Li4SiGeS6 (P1) by hybrid DFT (HSE06) -> calculated band gap 3.79 eV
cubic Ta3Ni intermetallic (Pm-3n) by PET-OMat-S (machine-learned potential) -> shear modulus (Hill average) 78.72 GPa, Young's modulus (Hill average) 207.7 GPa, elastic constant C11 348.6 GPa, elastic constant C12 113.4 GPa, elastic constant C44 59.85 GPa, Poisson's ratio (Hill average) 0.320
Zr2Si2CGe3 (Cmm2) by hybrid DFT (HSE06) -> calculated band gap 0.00 eV
Hf4Pt4Zn3Cd (P-1), +2.4% biaxial strain in the (010) plane by MACE-MPA-0 (machine-learned potential) -> volume 18.1 Å³ per atom
cubic HfMo2 intermetallic (Fd-3m) by DFT (r2SCAN) -> volume 17.9 Å³ per atom [experiment: volume 18.13 Å³/atom (diffraction)]
tetragonal Nb3MoRu2 intermetallic (P4/mmm), under uniaxial strain of +0.75% in the [001] direction by DFT-PBEsol -> reflectance at 589 nm 66.38 %, refractive index at 589 nm 4.133, extinction coefficient at 589 nm 4.777, refractive index at 193 nm 0.915, extinction coefficient at 193 nm 3.085
YCo2Zn (Pmma) by DFT (r2SCAN) -> volume 16.4 Å³ per atom
hexagonal Cu6InSn intermetallic (P-6m2), under biaxial strain of +0.75% in the (0001) plane by optPBE-vdW -> volume 14.9 Å³ per atom
monoclinic potassium hafnium lead selenide (KHf2PbSe6) (C2/c) by SG4 -> calculated band gap 0.00 eV
trigonal calcium potassium selenide (CaK2Se2) (P-3m1) by DFT (r2SCAN) -> volume 31.6 Å³ per atom
ZrV3S5Te3 (P3m1) by r2SCAN+D3(BJ) -> lattice constant a 3.381 Å, lattice constant c 25.71 Å, density 5.137 g/cm³, mean distance to the nearest neighbour 2.506 Å
In5AlSb6 (Pm) by PET-MAD-S 1.6 (machine-learned potential) -> elastic Debye temperature 202.6 K
rhombohedral manganese tungsten oxide (Mn3WO6) (R-3) by DFT-PBEsol (remark: not the ground state) -> volume 11.7 Å³ per atom [experiment: volume 11.96 Å³/atom (diffraction)]
tetragonal ordered Ba0.25Sr0.25Ca0.5Se2 (P422) by DFT-PBEsol -> lowest optical phonon at the zone centre (negative if imaginary) 30.74 cm⁻¹
B2 RuV, initially P4/mmm by RPA@r2SCAN -> formation energy -0.29 eV per atom
tetragonal PbCs2Cl5Br (I4mm) by DFT (r2SCAN) -> bulk modulus 12 GPa
orthorhombic strontium indium oxide (SrIn2O4) (Ama2), under biaxial strain of +1.5% in the (001) plane by DFT-PBEsol -> volume 17.7 Å³ per atom [experiment: unstrained SrIn2O4 (Pnma): volume 13.10 Å³/atom (diffraction)]
monoclinic Pb2Hg3S2Te3 (Cm) by B3PW91 -> calculated band gap 1.69 eV
orthorhombic ordered FeCl0.5I2.5 (Amm2) by rev-vdW-DF2 -> volume 31.1 Å³ per atom
rhombohedral MoTi3Si4C8 (R3m), under 3 GPa pressure by DFT (r2SCAN) -> calculated band gap 0.00 eV
orthorhombic indium selenide (In2Se) (Pnnm) by DFT-PBEsol -> calculated band gap 0.00 eV
orthorhombic ordered Mg0.5Hg0.5Te (Pmn2_1), under uniaxial strain of -1.5% in the [010] direction by TPSSh -> calculated smallest direct gap 1.310 eV
LaZnAl (P63mc), +1.12% shear strain between [11-20] and [1-100] by hybrid DFT (HSE06) (remark: doubtful: the average over energy may be far from the value at the Fermi level itself, and can even change the other way) -> density of states within about 0.2 eV of the Fermi level 0.110 states/eV per atom
tetragonal SiSeS (P-4m2) by r2SCAN+D3(BJ) -> elastic constant C33 29.13 GPa, elastic constant C44 11.35 GPa, Poisson's ratio (Hill average) 0.258
trigonal VSrAsO6 (P312) by RPA@r2SCAN -> formation energy -2.30 eV per atom
In2TeSe (P-6m2) by evGW0@r2SCAN -> calculated band gap 0.94 eV
orthorhombic MnCoNi14 intermetallic (Amm2), [010] axis strained by -3.6%, remaining dimensions unchanged by hybrid DFT (HSE06) -> density of states within about 0.4 eV of the Fermi level 0.288 states/eV per atom, spin polarisation near the Fermi level -25.93 %, largest spin moment on one atom 3.772 μB
monoclinic CrWNi10 intermetallic (Cm) by DFT (r2SCAN) (remark: doubtful: it includes the strain energy of another functional's geometry) -> formation energy 0.07 eV per atom
B3 BeS, under biaxial strain of -1% in the (001) plane by hybrid DFT (HSE06) -> density 2.420 g/cm³, mean distance to the nearest neighbour 2.092 Å, shortest distance from S to its first shell of neighbours 2.092 Å, longest distance from S to its first shell of neighbours 2.092 Å, strain normal to the (001) plane 0.761 % [experiment: unstrained BeS (cubic, F-43m): density 2.36 g/cm³ (298 K)]
tetragonal yttrium cobalt phosphide (YCo2P2) (I4/mmm) by PBEsol+SOC -> calculated band gap 0.00 eV
rhombohedral Gd2Rh3Al intermetallic (R-3m) by MACE-MPA-0 (machine-learned potential) -> elastic constant C44 30.86 GPa, Poisson's ratio (Hill average) 0.345, longitudinal speed of sound in a polycrystal 4.356 km/s, transverse speed of sound in a polycrystal 2.122 km/s, elastic Debye temperature 268.7 K
hexagonal USn intermetallic (P6_3/mmc) by DFT-PBEsol -> density 10.70 g/cm³, mean distance to the nearest neighbour 2.949 Å, lattice constant a 4.772 Å, lattice constant c 5.613 Å, shortest distance from Sn to another atom 3.092 Å